Simulation summary

PBEsol+DMFT predicts that CaMnSn (space group P4/nmm) (remark: not the ground state) has a max. long-lived d moment (PM state) of 3.759 μ_B and a highest instantaneous on-site magnetic moment of the d electrons of 3.853 μ_B. DFT (r2SCAN) gives ordered Mg0.4Zn0.6Se0.8Te0.2 (space group Imm2) (remark: doubtful) a mh* (harmonic average over directions) of 0.672 m_e. Experiment gives NbTe2 (monoclinic distorted 1T, C2/m) a highest zone-centre phonon of 254.1 cm⁻¹ (Raman spectroscopy). HSE06+D3(BJ) predicts that 1T-NbTe2 (space group P-3m1) (remark: without LO-TO splitting) has a highest-frequency Γ mode without LO–TO splitting of 283 cm-1. DFT (r2SCAN) predicts that Y2SiS (space group I41/amd) has a V/N of 23.3 Å^3/atom. hybrid DFT (HSE06) gives Cs2CoCl6 (space group Fm-3m) (remark: doubtful: the cells may be in different spin or electronic states, so their differences needn't come from the stated change) a highest Γ-point phonon frequency of the simulation cell of 340.0 cm-1. HSEsol predicts that MgLaMn2Al (space group I-4m2) (remark: doubtful: it relaxed to a cell whose proportions differ from the given one's by over 8%; without LO-TO splitting) has a highest-frequency Γ mode without LO–TO splitting of 260 cm-1. DFT (r2SCAN) predicts that RuCoNi2Si8 (space group P4/mmm) has a heat of formation of -0.38 eV atom⁻¹. DFT-LDA gives CdGa2GeAs4 (space group I-42m) (at the lattice parameters of CdGa2SnAs4) a lowest ω_opt(Γ) (< 0 if imaginary) of 64.69 cm-1. hybrid DFT (HSE06) gives TiIr2 (space group Cmmm) a lowest ω_opt(Γ) (< 0 if imaginary) of 86.37 cm-1. WC predicts that Mg2LaYPd2Si4 (space group C222) (remark: doubtful: it includes the strain energy of another functional's geometry) has a mixing enthalpy with respect to I-4m2 MgLaPdSi2 and I-4m2 MgYPdSi2 of 8.418 meV per atom. Measurements on SrAl2O4 (P21) at ambient pressure find an optical gap of 6.5 eV (onset of fundamental absorption in VUV spectra). optB88-vdW predicts that SrAl2O4 (space group Pnma) (10 GPa) has a calculated E_gap of 4.54 eV. DFT (PBEsol) gives Li2MgGeSe2S2 (space group C2) a heat of formation of -0.97 eV atom⁻¹. As measured, FeS2 (Pnnm) at ambient pressure has a volume of 13.61 Å³/atom (diffraction). mBEEF predicts that marcasite FeS2 (8 GPa) has a V/N of 12.8 Å^3/atom. HSE12s gives MnCoGa (space group I4mm) a magnetization M of 2.04 μ_B/atom. rVV10 gives NbWSSe3 (space group P3m1) (remark: without LO-TO splitting) a highest-frequency Γ mode without LO–TO splitting of 377 cm-1. DFT (PBEsol) predicts that ZrMoRu (space group I4mm) (at the lattice parameters of ZrTaRu) has an average DOS within approximately ±0.2 eV of the Fermi level of 1.391 states/eV per atom, a ⟨vF⟩ of 2.649 10⁵ m/s, a direction-averaged ωp of 4.319 eV, a basal-plane Drude plasma energy ħω_p of 4.587 eV, a c-axis Drude plasma frequency of 3.727 eV and a mean ρ0 × λ over crystal directions of 8.974 10⁻¹⁶ Ω m². MACE-MPA-0 (machine-learned potential) predicts that ordered Al0.5In0.5P0.75As0.25 (space group P3m1) has a lowest ω_opt(Γ) (< 0 if imaginary) of 49.77 cm-1. MACE-MPA-0 (machine-learned potential) predicts that CaAg2 (space group Imma) (-1.5% biaxial strain parallel to (010)) has a lowest ω_opt(Γ) (< 0 if imaginary) of 44.76 cm-1. SevenNet-l3i5 (machine-learned potential) gives Ni3O8 (space group R-3) (remark: not the ground state) a shear modulus (VRH average) of 43.38 GPa, a Hill Young's modulus EH of 113.2 GPa, an elastic stiffness constant C11 of 158.7 GPa, an elastic stiffness constant C12 of 75.26 GPa, an elastic stiffness constant C13 of 60.93 GPa and an elastic stiffness constant C33 of 160.9 GPa. DFT (r2SCAN) predicts that Ga3AlAs2Sb2 (space group P3m1) (-3% biaxial strain in the (11-20) plane, other dimensions held) has a total energy per atom referenced to zero strain of 23.47 meV per atom and a mean in-plane normal stress in the tension-positive convention of -5.209 GPa. hybrid DFT (HSE06) predicts that ordered W0.4Mo0.6 (space group Fmmm) has a calculated E_gap of 0.00 eV. HLE17 gives Mg3HfZr2Ir3In3 (space group Imm2) (remark: doubtful) an effective mass of electrons of 0.72 m_e. DFT (PBEsol) predicts that NbVN2 (space group P-6) has a V/N of 9.6 Å^3/atom. DFT (PBEsol) gives Lu2Al2GaN5 (space group R-3m) (-3.6% uniaxial strain parallel to [1-100]) a V/N of 10.3 Å^3/atom.